[HSE06@PBE] MoO5Sn in Pm: calculated lowest direct band-gap energy E_dir = 2.930 eV
[LDA] Au4Y3 in R-3, on the lattice of Y3Pd4: average DOS within approximately ±0.4 eV of the Fermi level = 0.591 states/eV per atom
[r2SCAN] F6KRb2Sc in I4/m: a = 6.297 Å, length of lattice vector c = 9.163 Å, mass density = 3.373 g/cm3, mean nearest-neighbor separation = 2.247 Å; vs lab value: a = 6.366, c = 9.016 Å (240 K, diffraction)
[MACE-MPA-0 (machine-learned potential)] AlGa2NP2 in P3m1: wavenumber of the lowest-lying optical phonon at the Brillouin zone centre (negative if imaginary) = 80.09 cm-1
[PBE] FeMnO3 in R3c, at 3 GPa: cell volume per atom = 9.8 Å3/atom
[r2SCAN] N3NbTaTi in Imm2, -0.5% uniaxial strain along [010]: longest Ti–X distance (X = first-shell neighbor) = 2.173 Å, avg. transverse strain ε_T = 0.115 %
[PET-OMAD-S (machine-learned potential)] ordered In0.25Ga0.75Sb in R3m: formation enthalpy = -0.10 eV per atom
[PET-OMat-S (machine-learned potential)] Cr2MoO9 in Cmmm: cell volume per atom = 14.3 Å3/atom